## tetradymite-type Sb2SeTe2
optB88-vdW results
mean atomic volume: 31.6 Å3/atom
experiment: volume = 30.32 Å³/atom (302 K, diffraction)

## tetragonal BaCu2SiS4 (I-42m)
PET-MAD-S 1.6 (machine-learned potential) results
mean atomic volume: 20.7 Å3/atom

## 1T-TaSe2, -0.8% uniaxial strain along [11-20]
rVV10 results
mean atomic volume: 22.7 Å3/atom
experiment: unstrained TaSe2 (P63/mmc): volume = 21.58 Å³/atom (diffraction)

## Pd, +1.5% biaxial strain in the (111) plane
PET-MAD-S 1.6 (machine-learned potential) results
mean atomic volume: 15.1 Å3/atom
experiment: unstrained Pd (Fm-3m): volume = 14.71 Å³/atom (diffraction)

## monoclinic SrAu2GeS2Se2 (C2)
PET-OMat-S (machine-learned potential) results
mean atomic volume: 27.2 Å3/atom

## layered LiCoO2 (R-3m), +3.6% uniaxial strain along [1-100]
PBEsol results
mean atomic volume: 8.0 Å3/atom
experiment: unstrained LiCoO2 (R-3m): volume = 8.04 Å³/atom (298 K, diffraction)

## orthorhombic Ba2SrO3 (Cmcm), at 4.5 GPa
LDA results
mean atomic volume: 17.5 Å3/atom

## theta-Al2O3, +2.4% uniaxial strain along [100]
rigid-ion Morse (force field) results
mean atomic volume: 9.0 Å3/atom
experiment: unstrained Al2O3 (C2/m): volume = 9.37 Å³/atom (diffraction)